NbCu (R-3m)
functional: SevenNet-0 (machine-learned potential)
remark: without LO-TO splitting
ω_max(Γ): 189 cm^-1

CsRbMnH6 (F-43m)
functional: PBE
remark: without LO-TO splitting
ω_max(Γ): 1666 cm^-1

AlScO3 (P3m1)
functional: PBEsol
remark: without LO-TO splitting
ω_max(Γ): 790 cm^-1

Zr2Sn3O10 (Cmmm)
functional: PBE
remark: without LO-TO splitting
ω_max(Γ): 722 cm^-1

cubic ZrN
functional: vdW-DF-cx
remark: without LO-TO splitting
ω_max(Γ): 497 cm^-1

TaHf2C3 (P-3m1)
functional: PET-MAD-S 1.6 (machine-learned potential)
remark: without LO-TO splitting
ω_max(Γ): 630 cm^-1

SiO2 (I41/amd), -0.8% uniaxial strain along [100]
functional: non-SCC DFTB (tight binding)
remark: without LO-TO splitting
ω_max(Γ): 1060 cm^-1
expt.: unstrained SiO2 (P42/mnm): highest zone-centre phonon 966.2 cm⁻¹ (Raman)

zinc-blende AlP (F-43m), +1.2% biaxial strain in the (110) plane
functional: PBE
remark: without LO-TO splitting
ω_max(Γ): 421 cm^-1
expt.: unstrained AlP (zincblende, F-43m): zone-centre TO phonon 54.5 meV

ScCuS2 (P3m1), -2.4% [0001] uniaxial strain
functional: PBEsol
remark: without LO-TO splitting
ω_max(Γ): 379 cm^-1

2H-WTe2
functional: rev-vdW-DF2
remark: without LO-TO splitting
ω_max(Γ): 239 cm^-1

Al2SeS (P-6m2)
functional: PBE+D3(BJ)
remark: without LO-TO splitting
ω_max(Γ): 483 cm^-1

NbCrN2 (P3m1)
functional: PET-OMat-S (machine-learned potential)
remark: without LO-TO splitting
ω_max(Γ): 558 cm^-1